Task: estimate the r2SCAN result for Ca2Ni2Ge2N (C2/m) (remark: metallic, and in good metals electrons carry most of the heat).
Answer: B/G 2.02, longitudinal speed of sound 5.14 km s⁻¹, transverse wave speed c_T 2.81 km s⁻¹, average elastic wave velocity v_m 3.13 km s⁻¹, Debye temperature (Θ_D) 367 K and κ_min 0.93 W/mK

Q: What does r2SCAN give for ordered AgTe0.5S1.5 (C2/c)?
A: The ratio of absorption cross-section to particle volume for a small sphere suspended in water at wavelengths of 400 to 700 nm is 10 μm²/μm³ and the ratio of absorption cross-section to particle volume for a small sphere suspended in water at wavelengths of 700 to 1350 nm is 2.4 μm²/μm³.

Q: What does r2SCAN+U+rVV10 give for CdFe2I6Cl2 (P-3)?
A: The abs(m_spin) on Fe (SOC) is 3.69 μ_B and the abs(m_spin) on Cl (SOC) is 0.18 μ_B.

Task: estimate the r2SCAN result for Hf4AuAlC2 (P-6m2).
Answer: interband ε_2 at 3 eV 12 and interband ε_2 at 5 eV 8.2

Task: estimate the r2SCAN result for Gd2AlGe2 (C2/c).
Answer: cell volume per atom 21.7 A^3/atom
Measurements on Gd2AlGe2 (C2/c) find a volume of 21.62 Å³/atom (diffraction).

Task: estimate the r2SCAN result for Zr9Re4P (P63/mmc).
Answer: D(E_F) 0.92 per eV per atom

Q: What does r2SCAN+rVV10 give for Ra2VS4 (P21/m)?
A: The effective mass of holes at 18° to the ab-plane normal is 16 m_e, the hole mass along the b-axis is 20 m_e and the hole effective mass m_h* at 18° from [100] is 27 m_e.

Q: What does r2SCAN+rVV10 give for Ba8PdPt3 (R-3m)?
A: The EFG V_zz (Pd) is -1.38 ×10²¹ V/m², the asymmetry parameter of the electric field gradient at Pd is 0.00, the magnitude of e²qQ/h at the Pd site is 22.0 MHz and the position of the highest-frequency peak in the palladium NQR spectrum is 6.61 MHz.